Q: What does r2SCAN give for MnIr3(0001) (space group P63/mmc, No. 194)?
A: The adsorption energy of whole N2 in r2SCAN is -0.73 eV.

Q: What does band alignment (HSE06, as a correction to r2SCAN+rVV10) give for MgTi2O2(AsO4)2(100) (space group P21/c, No. 14) (against: Si)?
A: The barrier for electrons from silicon by HSE06 at the most stable face is -0.05 eV, the barrier for holes from silicon by HSE06 at the most stable face is 4.04 eV and the limiting barrier from silicon by HSE06 is -0.05 eV.

Task: estimate the r2SCAN result for Sr4VO6 (space group R-3c, No. 167).
Answer: density 5.16 g/cm³ and cohesive energy 5.59 eV/atom

As measured, ZrAl2 (P63/mmc) has a formation enthalpy of -0.5597 eV/atom (Knudsen effusion).
Q: What does r2SCAN give for hexagonal Laves phase ZrAl2?
A: The energy of formation is -0.6 eV per atom.